First-principles data

Compound & Space group & Case & Functional & Remark & Result & expt. \\
\hline
ordered Hf$_{0.5}$Zr$_{0.5}$N & P$\bar{6}$m2, #187 & neutral Hf monovacancy, 36-atom cell, chemical potentials of the pure elements & DFT-LDA & doubtful: it includes the strain energy of another functional's geometry & defect formation energy 4.87 eV & - \\
MnRuO$_4$ & Cmmm, #65 & - & MACE-MPA-0 (machine-learned potential) & - & B$_0$ 104 GPa & - \\
ZrTiNTe$_2$ & R3m, #160 & nanosheet, 1 ML & DFT-LDA & - & density of electronic states g(E) within roughly 0.2 eV on either side of the Fermi level 0.405 states/eV per atom & - \\
MnCoAs$_2$ & Pmn2$_1$, #31 & (1 0 0)-oriented surface, d$_{slab}$ = 5.2 Å & DFT (PBE) & - & net magnetization 0.88 μB/atom & - \\
orthorhombic MgSiN2 & Pna21 & (100) surface, 8.0 Å film & DFT (PBE) & - & surface energy γ 1.84 J/m^2 & - \\
CaBe2As2 & P-3m1 & - & PET-OMat-S+D3(BJ) (machine-learned potential) & - & heat of formation -0.61 eV per atom & - \\
wurtzite zinc(II) sulfide & - & - & Stillinger-Weber (force field) & - & average volume per atom 19.7 Å³/atom & volume = 19.81 Å³/atom (diffraction) \\
Ba2ScTaS6 & R-3 & (11-20) surface, 10.6 Å film & DFT (PBE) & - & ionization energy 5.84 eV & - \\
AlBN$_2$ & Pmc2$_1$, #26 & (0 1 0)-oriented surface, d$_{slab}$ = 15.1 Å & r2SCAN meta-GGA & - & surface energy γ 3.04 J/m^2 & - \\
MnVO4 & Cmmm & (100) surface, 6.4 Å film & DFT (PBE) & doubtful & spin polarisation near the Fermi level 79.99 % & - \\
ZrHfMgO$_5$ & Amm2, #38 & - & MACE-MPA-0 (machine-learned potential) & - & Debye temperature from elastic constants 443.1 K & - \\
GaN (gallium(III) nitride) & - & thin (110)-oriented layer, with a thickness of about 8 Å & DFT (PBEsol) & - & ionization energy 5.74 eV & - \\
Sn$_3$Zn$_2$O$_8$ & P6$_3$mc, #186 & substitutional N impurity at the O site (next to 3 Sn), sublattice concentration 1/16 & DFT-LDA & - & total spin magnetic moment of the cell 1 μ_B; highest spin moment of any atom 0.691 μ_B & - \\
In4GaAlAsP5 & Cm & - & PET-OMAD-S (machine-learned potential) & - & average volume per atom 24.0 Å³/atom & - \\
GaP (gallium(III) phosphide) & R$\bar{3}$m, #166 & neutral P monovacancy, 28-atom supercell & DFT (PBE) & doubtful & total spin magnetic moment of the cell 0.401 μ_B; highest spin moment of any atom 0.028 μ_B & - \\
ordered Cd$_{0.5}$Zn$_{0.5}$Te & - & thin (110)-oriented layer, with a thickness of about 9 Å & DFT (PBEsol) & - & lattice constant a 7.670 angstrom; unit-cell edge length b 7.670 angstrom; average nearest-neighbor distance 2.642 angstrom; separation of the outermost nuclei along the surface normal 7.320 angstrom & - \\